Calculated properties

3R-MoS2, isolated sheet, 1-layer-thick film; optB86b-vdW; hole mass (harmonic mean over directions): 0.581 m_e
NbAs2 [C2/m], (100) surface plane, d_slab = 12.2 Å; revPBE (remark: doubtful: it includes the strain energy of another functional's geometry); surface energy: 1.31 J/m²
GaAl3P3As [Cm]; HSE06@PBE; calculated band gap: 2.07 eV
3C-SiC [F-43m]; DFT-PBEsol; volume: 10.4 Å³ per atom [observed: volume 10.35 Å³/atom (diffraction)]
Pt2GaSb [Pmn21], (100) surface plane, d_slab = 5.7 Å; WC; work function: 4.74 eV
HfTiS4 [Cmmm], (010) surface plane, d_slab = 12.6 Å; DFT-r2SCAN; mean distance to the nearest neighbour: 2.404 Å; distance between the film's outermost nuclei: 11.84 Å; shortest distance between two atoms: 2.334 Å
WIrO4 [I41md], Sb dopant on an Ir site (SbIr), 25% Sb doping; DFT-PBE; density of states within about 0.4 eV of the Fermi level: 0.481 states/eV per atom
Ti3MnO8 [P63mc], V substituting for Ti, 1 in 6; PBE+U; net spin moment of the cell: 7 μB; largest spin moment on one atom: 3.198 μB
Mo4Se3STe4, sheet; Stillinger-Weber (force field) (remark: doubtful: the cell and its end members may not have kept one structure); energy of mixing from MoSeTe and MoSTe as such sheets: 0.599 meV/atom
CrMn3Te4 [P-3m1], (10-10) surface plane, d_slab = 3.6 Å; DFT-PBEsol (remark: not the ground state; doubtful); density of states within about 0.2 eV of the Fermi level: 0.766 states/eV per atom; spin polarisation near the Fermi level: -4.74 %
D019 MoCo3, Cu dopant on a Co site (CuCo), 1 of 18 replaced; DFT-PBE; density of states within about 0.4 eV of the Fermi level: 0.967 states/eV per atom; spin polarisation near the Fermi level: -2.29 %; net spin moment of the cell: 4.098 μB; largest spin moment on one atom: 0.457 μB
SnSSe [P3m1], isolated sheet, number of layers: 4; LDA (VWN); hole mass (harmonic mean over directions): 0.312 m_e
RuCoAl2 [R-3m], Fe dopant on a Co site (FeCo), 1 of 8 replaced; DFT-PBEsol; density of states within about 0.4 eV of the Fermi level: 0.603 states/eV per atom; spin polarisation near the Fermi level: -18.95 %; net spin moment of the cell: 2.603 μB; largest spin moment on one atom: 1.768 μB
HfVO4 [Cmmm], (010) surface plane, d_slab = 9.9 Å; HSEsol; largest spin moment on one atom: 0.833 μB
Sn2Ge7Si3 [P3m1], neutral Ge vacancy (site 3 of 7), 36-atom cell; DFT-PBE (remark: doubtful: the moment doesn't fit the electron count, so bands are partly filled on this k-mesh); net spin moment of the cell: 0.625 μB; largest spin moment on one atom: 0.036 μB
Cd3SeTe2 [Imm2], (010) surface plane, d_slab = 6.7 Å; DFT-PBEsol; ionization potential: 5.41 eV